Calculated properties

When BaPm2F8 (space group C2/m, monoclinic) is calculated with r2SCAN+rVV10 (remark: 4f levels left out), the computed energy gap is 7.71 eV. When CsGdSiS4 (space group P212121, orthorhombic) is calculated with DFT (r2SCAN), the computed energy gap is 2.98 eV. When HgAl2Se2 (space group R-3m, rhombohedral) is calculated with hybrid DFT (HSE06), the computed energy gap is 1.80 eV. We ran GW (G0W0@r2SCAN) on Ba4Hf3O10 (space group I4/mmm, tetragonal) (start: r²SCAN) and found that its computed energy gap is 5.74 eV. When Ag2MgGeSe4 (space group I-4, tetragonal) (start: HSE06) is calculated with GW (G0W0@HSE06), the computed energy gap is 1.98 eV. When SrCdO2 (space group R-3m, rhombohedral) is calculated with r2SCAN+rVV10, the computed energy gap is 2.30 eV. When Bi2OS2 (space group P4/nmm, tetragonal) is calculated with HSE06+D3, the computed energy gap is 1.21 eV. In experiments on Bi2OS2 (P4/nmm), the optical gap is 0.99 eV (from a Tauc plot that assumes a direct transition, at an unstated temperature, by diffuse reflectance, on a powder). When K2Zn3S4 (space group Ibam, orthorhombic) is calculated with hybrid DFT (HSE06), the computed energy gap is 3.77 eV. When K2Zn3S4 (P2/c) is measured, the band gap is 3.7 eV (powder, diffuse reflectance). When defect chalcopyrite cadmium selenogallate (space group I-4, tetragonal) is calculated with G0W0 with spin-orbit coupling, the computed energy gap is 2.67 eV. Experimentally, it has a band gap of 2.47 eV (powder, 295 K, diffuse reflectance). When Ba2ZnSb2 (space group Ibam) is calculated with hybrid DFT (HSE06), the computed energy gap is 0.80 eV. We ran hybrid DFT (HSE06) on In31NbS32 (space group Cm) and found that its computed energy gap is 1.40 eV. We ran hybrid DFT (HSE06) on IrS4 (space group C2/m, monoclinic) and found that its computed energy gap is 2.12 eV. When olivine-type LiCdAsO4 is calculated with hybrid DFT (HSE06), the computed energy gap is 4.29 eV. We ran DD-r2SCANH with spin-orbit coupling on In2SbP (space group I-42d, tetragonal) and found that its computed energy gap is 0.71 eV. We ran DD-RSH-CAM with spin-orbit coupling on chalcopyrite ZnSnP2 (space group I-42d) and found that its computed energy gap is 1.72 eV. In the lab, it shows a band gap of 1.66 eV (298 K, direct). When La2AlN3 (space group C2/c, monoclinic) is calculated with DFT (r2SCAN), the computed energy gap is 2.05 eV.